MACE-MPA-0+D3(BJ) (machine-learned potential) gives InGa5P3As3 [Pm] (+3% uniaxial strain along [001]) an E_strained − E_unstrained of 6.000 meV atom⁻¹ and a uniaxial tensile stress (negative in compression) of 2.812 GPa.
PET-OMat-S (machine-learned potential) gives Hf2 N3 V1 [#12] a mean atomic volume of 10.8 Å^3/atom.
WC gives Ge4 Si1 Sn3 [#8] (+0.5% biaxial strain in the (001) plane) a mean atomic volume of 27.4 Å^3/atom.
PBEsol gives Mg1 O3 Zn2 [#8] (Cm order with 39% unlike pairs) an enthalpy of formation of -1.90 eV atom⁻¹.
PBE gives WNbGe2Si2 [Amm2] a mean atomic volume of 15.1 Å^3/atom.
PW91 gives CsKCrF6 [F-43m] (remark: doubtful: it includes the strain energy of another functional's geometry) an enthalpy of formation of -2.72 eV atom⁻¹.
PET-OMAD-S (machine-learned potential) predicts that Ir1 Li2 Zn1 [#216] has a bulk modulus K of 97 GPa.
PBEsol gives zinc-blende BeS [F-43m] a mean atomic volume of 14.2 Å^3/atom.
rev-vdW-DF2 gives Tl2As2SnS6 [P-3] a mean atomic volume of 26.2 Å^3/atom. When it is measured, the volume is 25.17 Å³/atom (diffraction).
PBEsol gives β-molybdenum disilicide [#180] (+3.6% biaxial strain in the (0001) plane, other dimensions held) (remark: without LO-TO splitting) a maximum zone-center phonon frequency (no LO-TO splitting) of 392 1/cm. Experiment gives unstrained MoSi2 (I4/mmm) a highest zone-centre phonon of 440 cm⁻¹ (Raman scattering).
PBE gives a two-dimensional crystal of Cl6 Cr1 V1 (+1% uniaxial strain in its plane, at right angles to a shortest lattice vector, other dimensions held) (remark: doubtful: a control may not isolate what it is meant to, or may not be quite as described) an ionisation energy of 6.08 eV.
RPBE gives calcite-type cadmium carbonate (+4.5% biaxial strain in the (0001) plane) a harmonic mean of the directional hole effective masses of 2.101 mₑ, an E_strained − E_unstrained of 21.14 meV atom⁻¹ and a mean in-plane stress σ_∥ (positive = tensile) of 5.884 GPa.
PBE predicts that Ni1 Zn1 [#166] (started as C2/m) has a calculated E_g of 0.00 eV.
r2SCAN predicts that Ag1 Au1 Bi2 [#65] (on the lattice of AgIn2Au) has a calculated E_g of 0.00 eV.
MACE-MPA-0 (machine-learned potential) predicts that cuprite cuprous oxide has a mean atomic volume of 13.2 Å^3/atom. Measurements on it find a volume of 12.97 Å³/atom (diffraction).
MACE-MPA-0 (machine-learned potential) predicts that Mo1 O6 Sr2 Ti1 [#87] (+1% biaxial strain in the (110) plane) has an E_strained − E_unstrained of 2.258 meV atom⁻¹ and a mean in-plane stress σ_∥ (positive = tensile) of 2.808 GPa.
PBE gives Al2AsBi [P-4m2] an enthalpy of formation of -0.15 eV atom⁻¹.
PET-MAD-S 1.6 (machine-learned potential) predicts that Hf1 Se8 Ti2 Zr1 [#10] (remark: doubtful: it includes the strain energy of another functional's geometry) has an enthalpy of formation of -1.41 eV atom⁻¹.
PBE predicts that zinc-blende ZnS (+0.8% uniaxial strain along [001]) has a mean atomic volume of 20.2 Å^3/atom. Measurements on unstrained ZnS (F-43m) find a volume of 19.84 Å³/atom (diffraction).
PBE predicts that O7 Ta1 Y3 [#65] (remark: doubtful) has a m_e* of 0.87 mₑ.
r2SCAN predicts that Cd4 Se3 Te1 [#156] has a lattice parameter a of 4.415 Å, a lattice parameter c of 14.41 Å, a ρ_calc of 5.559 g/cc, an average nearest-neighbour interatomic distance of 2.678 Å, a shortest Se–X distance (X in the first shell) of 2.653 Å and a longest Se–neighbour distance in the first coordination sphere of 2.680 Å.
PET-OMat-S+D3(BJ) (machine-learned potential) predicts that Al3 S1 Se2 [#8] has a mean atomic volume of 23.6 Å^3/atom.
PBE gives Hf1 Pd1 Si1 [#62] (at 10 GPa) a frequency of the lowest Γ-point optical mode (negative values denote imaginary frequencies) of 102.9 1/cm.
PET-MAD-S 1.6 (machine-learned potential) predicts that KInTi2O6 [P4/mmm] (at 5 GPa) has a mean atomic volume of 11.2 Å^3/atom.